Calculated properties

As1 Br6 Li2 Rb1 [R-3] by DFT (r2SCAN) -> theoretical smallest direct gap 3.514 eV
At1 H4 N1 [Imm2] by hybrid DFT (HSE06) -> theoretical smallest direct gap 3.895 eV
As1 Mg3 N1 [Pm-3m], using the Mg3NSb cell parameters by hybrid DFT (HSE06) -> theoretical smallest direct gap 1.650 eV
Cl4 Si1 [C2/c], under 3 GPa by HLE16 -> theoretical smallest direct gap 6.357 eV
Sr2LuSbO6 [C2/m] by r²SCAN+D3(BJ)-ATM -> theoretical smallest direct gap 4.638 eV
monoclinic Cu2SiS3, (001) plane strained biaxially by -1.5% by DFT (PBEsol) -> theoretical smallest direct gap 1.176 eV; vs observed: unstrained Cu2SiS3 (Cc): band gap = 2.56 eV (powder)
Sr2NH [P-3m1], on the lattice of Ba2NH by GW (G0W0 from r²SCAN) -> theoretical smallest direct gap 2.655 eV
Be1 Mg3 N2 O1 [P4/mmm] by TPSS -> theoretical smallest direct gap 1.368 eV
β-BaHfP2O8, (0001) plane strained biaxially by -0.75% by hybrid DFT (HSE06) -> theoretical smallest direct gap 6.376 eV
As1 B4 P2 Sb1 [R3m], under 12 GPa by hybrid DFT (HSE06) -> theoretical smallest direct gap 2.685 eV
wurtzite CdSe [P63mc], +2% biaxial strain in the (10-10) plane, other dimensions held by DFT (r2SCAN) -> theoretical smallest direct gap 0.940 eV; vs observed: unstrained CdSe (P63mc): band gap = 1.7 eV (bulk)
NaLuO2 [P63/mmc] by DD-PBE0+SOC -> theoretical smallest direct gap 6.397 eV
Ga1 I6 In1 [C2], using the InGaAt6 cell parameters by rVV10 -> theoretical smallest direct gap 1.032 eV
I3 P1 [P-1] by rVV10 -> theoretical smallest direct gap 1.442 eV
scheelite-type LuVO4 [I41/a], at 10 GPa by DFT (r2SCAN) -> theoretical smallest direct gap 2.961 eV; vs observed: LuVO4 (I41/amd) at ambient pressure: band gap = 3.8 eV (single crystal)
B1 Ga1 In1 P3 [P3m1], (0001) plane strained biaxially by +1% by hybrid DFT (HSE06) -> theoretical smallest direct gap 0.844 eV, strain energy per atom 2.055 meV/atom, mean in-plane normal stress in the tension-positive convention 1.758 GPa
Ge1 Si1 [P4_322], ε_[001] = +1.2%, uniaxial by HSEsol -> theoretical smallest direct gap 0.943 eV
Mg1 Na2 S4 Zr1 [P2/m], using the Na2MgZrSe4 cell parameters by DFT (r2SCAN) -> theoretical smallest direct gap 1.714 eV
open-framework Si (Si24) by GW (G0W0 from r²SCAN) -> theoretical smallest direct gap 1.134 eV; vs observed: smallest direct gap = 1.39 eV (powder, optical absorption edge)
Al1 As1 In1 P1 [Pmm2], (001) plane strained biaxially by +1% by LMBJ -> theoretical smallest direct gap 1.827 eV
Bi4 K1 Rb3 Sr4 [I4mm], (001) plane strained biaxially by +1.2% by MN15 -> theoretical smallest direct gap 1.989 eV
S1 Sc2 Se2 [Immm], (001) plane strained biaxially by +3% by hybrid DFT (HSE06) -> theoretical smallest direct gap 2.199 eV
Al1 In1 S3 [Cmc2_1] by HSE06+D3(BJ) -> theoretical smallest direct gap 3.208 eV, harmonic mean of the directional hole effective masses 0.769 m0, VRH shear modulus G 21.01 GPa, E_Hill 54.83 GPa, VRH Poisson's ratio 0.305
ScAl3N4 [Amm2], -1% biaxial strain in the (010) plane by TASK -> theoretical smallest direct gap 4.407 eV
MgZn2S2Te [Imm2] by hybrid DFT (HSE06) -> theoretical smallest direct gap 2.272 eV
Cd4 Pb1 S3 Se2 [C2/m] by r²SCAN0+SOC -> theoretical smallest direct gap 2.711 eV
Al3 Ga4 P3 Sb4 [R3m], shear strain of +4.5% between the [0001] and [1-100] directions by DFT (r2SCAN) (remark: doubtful: the gap is so narrow that the bands may be crossed or inverted) -> theoretical smallest direct gap 0.036 eV
As3 P1 Te6 [Pm] by r²SCAN+D3(BJ) (remark: doubtful: the gap is so narrow that the bands may be crossed or inverted) -> theoretical smallest direct gap 0.149 eV
Ba5 S1 Se1 Te3 [Cm], shear strain of +5.4% between the [001] and [010] directions by DSH -> theoretical smallest direct gap 3.067 eV
I6 Mg1 Pb2 [C2/m] by rVV10 -> theoretical smallest direct gap 2.406 eV
Bi1 Li1 S2 [R-3m], +1.5% (0001) biaxial strain, out-of-plane dimension fixed by r²SCAN+D4 -> theoretical smallest direct gap 1.695 eV
Cd2 Cs2 S4 Sr1 [C2/m] by revTPSS -> theoretical smallest direct gap 2.115 eV